DFT results

DFT-PBE gives LaNi4As2 (P42/mnm) an average volume per atom of 15.1 A^3/atom. DFT-PBEsol gives HfWCSi (R3m) a lattice parameter along the a axis of 3.191 Å, a cell length c of 19.03 Å, a mass per unit volume of 11.94 g/cm³, an average nearest-neighbour interatomic distance of 2.278 Å, a minimum distance from Si to its nearest neighbors of 2.611 Å and a distance from silicon to the furthest atom in its first coordination sphere of 2.836 Å. DFT-PBEsol gives InGa5N6 (indium gallium nitride) (P31m) (-1% biaxial strain in the (10-10) plane) an average volume per atom of 11.8 A^3/atom. PET-OMAD-S (machine-learned potential) predicts that MgSc2C2 (magnesium scandium carbide) (P-3m1) has a heat of formation of -0.16 eV/atom. r2SCAN+rVV10 gives LiNbO3-type manganese metastannate (remark: doubtful: it includes the strain energy of another functional's geometry) a heat of formation of -1.94 eV/atom. DFT-PBEsol gives baddeleyite-type hafnia (-1% biaxial strain in the (010) plane) an average volume per atom of 11.3 A^3/atom. Measurements on unstrained HfO2 (P21/c) find a volume of 11.53 Å³/atom (diffraction). AM05 predicts that ZnIn2O4 (I4/mmm) (on the lattice of ZnLa2O4) has a near-Fermi-level density of states (DOS, window half-width ≈ 0.2 eV) of 0.119 states/eV per atom. DFT-PBE gives YSc2In2N5 (yttrium scandium indium nitride) (R3m) (-0.75% uniaxial strain along [1-100]) an average volume per atom of 12.7 A^3/atom. PET-OMat-S (machine-learned potential) predicts that Sr2MnTeO6 (C2/m) (remark: without LO-TO splitting) has a highest Γ-point phonon frequency of 663 1/cm. PBEsol+D3(BJ) predicts that MgZnO2 (magnesium zinc oxide) (P3m1) (-2.25% biaxial strain in the (0001) plane, other dimensions held) has a computed Eg of 1.95 eV. When Mg0.5Zn0.5O (alloy) is measured, the band gap is 4.5 eV (film). PET-OMat-S (machine-learned potential) gives the Ti-Ta-Nb-Ru compound TiTaNb2Ru4 (Amm2) a heat of formation of -0.35 eV/atom. DFT-PBE predicts that Ga2SbCl (P-6m2) has a near-Fermi-level density of states (DOS, window half-width ≈ 0.2 eV) of 0.236 states/eV per atom. DFT-PBE predicts that Pb2Ti2N3F3 (Pmmm) (remark: without LO-TO splitting) has a highest Γ-point phonon frequency of 771 1/cm. DFT-PBE predicts that BaMnSTe (Pmm2) has a near-Fermi-level density of states (DOS, window half-width ≈ 0.2 eV) of 0.106 states/eV per atom, a spin polarization around the Fermi energy of -28.25 % and a largest on-site spin moment of 4.405 μ_B. DFT-PBEsol gives the Zr-Ta compound ZrTa2 (I4/mmm) (+3% uniaxial strain along [001]) (remark: without LO-TO splitting) a highest Γ-point phonon frequency of 163 1/cm. DFT (LDA) predicts that WVSeTe3 (P3m1) has a near-Fermi-level density of states (DOS, window half-width ≈ 0.2 eV) of 0.406 states/eV per atom, a spin polarization around the Fermi energy of -32.61 % and a largest on-site spin moment of 0.663 μ_B. SevenNet-0 (machine-learned potential) predicts that CsNaNiF4 (I4mm) has an arithmetic mean of the Voigt and Reuss shear moduli of 14.53 GPa, a Young's modulus (Voigt–Reuss–Hill average) of 37.33 GPa, an elastic modulus C11 of 71.33 GPa, an elastic modulus C12 of 21.04 GPa, an elastic modulus C13 of 11.87 GPa and an elastic modulus C33 of 40.18 GPa. DFT (LDA) predicts that AgCuIn2 (Pmm2) has a heat of formation of 0.10 eV/atom. rev-vdW-DF2 gives Cu2WS2Se2 (P2) (+3% uniaxial strain along [010]) an E(ε) − E(0) of 4.859 meV atom⁻¹. DFT-PBE predicts that silicon has a θD from the mean sound velocity of 627.1 K. Experiment gives it a Debye temperature of 625 K (diamond type). DFT-PBEsol gives CdZn3O4 (P4/mmm) (remark: doubtful) a near-Fermi-level density of states (DOS, window half-width ≈ 0.2 eV) of 0.012 states/eV per atom. SCAN gives a nanosheet of ScGe2SbS5 (+1% biaxial strain in its plane) a computed minimum direct band gap of 0.982 eV. DFT-PBEsol predicts that Sn3Bi2 (Pn-3m) has an average volume per atom of 37.4 A^3/atom. DFT-PBE predicts that bct tin (I4/mmm) (started as I4/mmm) has an average volume per atom of 27.9 A^3/atom. Measurements on it find a volume of 29.51 Å³/atom (diffraction).